PtTiSi2(100) in Pmn2_1, No. 31, 6.0 Å thick by PBEsol => average nearest-neighbour interatomic distance 2.491 Å, slab thickness d between the centres of the outermost atoms 4.289 Å, shortest interatomic contact 2.421 Å
Mo2WS6 in Cm, No. 8, two-dimensional crystal, 2L by HSE06@PBE => computed minimum direct band gap 2.204 eV
ScInN2 in R-3m by PET-MAD-S 1.6 (machine-learned potential) (remark: without LO-TO splitting) => highest-frequency Γ mode without LO–TO splitting 607 cm-1
cubic TiSrO3 by r2SCAN => computed energy band gap 2.21 eV [experiment: band gap = 3.2 eV (bulk)]
ScPb2NbO6 in Amm2, N substituting for O (next to 1 Nb, 1 Pb and 1 Sc), 16.7% N by PW91 (remark: doubtful: the moment doesn't fit the electron count, so bands are partly filled on this k-mesh) => total spin moment per cell 0.822 μB, maximum local spin moment 0.615 μB
ordered GaP0.8As0.2 in R3m, No. 160 by PBE => enthalpy of formation -0.41 eV/atom
SnGe3SSe3 in Pm, No. 6, neutral tin-on-selenium antisite defect (next to 3 Ge), 32-atom supercell, referenced to the pure elements by PBE (remark: doubtful: it includes the strain energy of another functional's geometry) => E_f 2.03 eV
Zn4TeSSe2 in Pm, No. 6 by r2SCAN (remark: doubtful: it includes the strain energy of another functional's geometry) => enthalpy of formation -0.78 eV/atom
wurtzite GaAs by r2SCAN => lattice parameter a 3.993 Å, cell length c 6.589 Å, density 5.279 g/cm³, average nearest-neighbour interatomic distance 2.451 Å, shortest interatomic contact 2.451 Å [experiment: a = 3.989, c = 6.564 Å (powder); GaAs (cubic, F-43m): density = 5.318 g/cm³ (300 K)]
B3NP2 in Imm2, (100) surface, 9.0 Å film by revPBE => IP 5.57 eV
NbBr4 in C2/m, No. 12 by r²SCAN+D3(BJ) => lattice parameter a 12.42 Å, lattice parameter b 7.161 Å, cell length c 8.670 Å, conventional-cell β 131.6 deg [experiment: b = 7.182 Å (298 K, powder X-ray diffraction, on the paper's own axes)]
AlBN2 in R3m, (11-20) surface, 4.3 Å film by PBE => IP 4.79 eV
YLa3As4 in I4/mmm, No. 139, substitutional hafnium impurity at the yttrium site, substituted fraction x = 1/4 by PBE => substitution energy 1.41 eV
AlLiS2 in R3m, No. 160 by PBE+D4 (remark: doubtful: it includes the strain energy of another functional's geometry) => enthalpy of formation -1.22 eV/atom
ordered W0.5Mo0.5N in P3m1, No. 156, neutral tungsten vacancy, referenced to the elemental phases, 36 atoms per supercell, biaxial ε_∥ = +1% in (0001) by PBE => E_f -1.74 eV
Ba2SrTi3O9 in Amm2, neutral O vacancy (site 1 of 6), 30-atom cell by PBE+U => computed width of the largest electronic gap close to E_F 1.935 eV, computed gap between the highest occupied and lowest unoccupied levels 0.000 eV
AlScO3 in R32, No. 155, substitutional fluorine impurity at the oxygen site (next to 2 Al and 2 Sc), substituted fraction x = 1/24 by PBE (remark: doubtful: the moment doesn't fit the electron count, so bands are partly filled on this k-mesh) => total spin moment per cell 0.890 μB, maximum local spin moment 0.079 μB
WS2, substitutional nitrogen impurity at the sulfur site in a sheet, substituted fraction x = 1/24 by PBEsol => EA 5.40 eV
MgCdTe2 in P-4m2 by PBE => lattice parameter a 4.648 Å, cell length c 6.540 Å
ordered InTe0.75S0.25, two-dimensional crystal by PBEsol (remark: doubtful) => IP 5.23 eV
ordered Hf0.75Zr0.25S2 in P-3m1, No. 164, neutral sulfur vacancy (site 3 of 4), supercell size: 36 atoms by rVV10 => average displacement of first-nearest-neighbor atoms away from the defect site 0.325 Å, largest displacement magnitude among host-lattice atoms 0.346 Å
ordered GeS0.5Se0.5 in Pmc2_1, No. 26, two-dimensional crystal, 3L by LDA => directional harmonic mean hole mass ⟨1/m_h*⟩⁻¹ 0.421 m₀
HfTeS, sheet by PET-OMAD-S (machine-learned potential) (remark: doubtful: the cell and its end members may not have kept one structure) => alloy formation energy referenced to the corresponding HfS2 and HfTe2 sheets 7.300 meV/atom
BiInNi3 in P-6m2, No. 187 by PBE => lattice parameter a 4.325 Å, cell length c 5.200 Å
Pt3SSe3Te2 in P3m1, Bi substituting for Se (site 3 of 3), 1 in 12 by PBE+D3(BJ) => lattice parameter a 3.860 Å, cell length c 14.72 Å, mean distance between the dopant and its 3 nearest neighbours 2.736 Å, ΔV/V (per-atom volumes) 1.615 %
AlLaO3 in I4/mcm, No. 140, substitutional tin impurity at the aluminum site, substituted fraction x = 1/8 by revPBE (remark: doubtful: it includes the strain energy of another functional's geometry) => substitution energy 7.67 eV
MnThSe3 in Cmcm, No. 63, substitutional phosphorus impurity at the selenium site (5-fold site), 8.33% P substitution by PBEsol (remark: not the ground state) => lattice parameter a 3.976 Å, lattice parameter b 11.90 Å, cell length c 9.236 Å, mean distance between the dopant and its 5 nearest neighbours 2.736 Å, ΔV/V (per-atom volumes) -3.820 %
2H-VS2 in P63/mmc by PBE+D3(BJ) => volume 16.5 Å³ per atom
CaBrCl(110) in P2/m, No. 10, 10.6 Å thick by LDA (remark: doubtful: it includes the strain energy of another functional's geometry) => γ_surf 0.40 J m⁻²
AlTaO4 in C2/m, (001) surface, 18.5 Å film by MACE-MPA-0 (machine-learned potential) => γ_surf 0.77 J m⁻²
sphalerite (ZnS) by HSE06 => computed energy band gap 3.50 eV [experiment: band gap = 3.84 eV (β, zincblende)]
Ta2ZrHfS8 in P2/m, No. 10 by PBE+D3(BJ) => lattice parameter a 6.009 Å, lattice parameter b 3.447 Å, cell length c 11.50 Å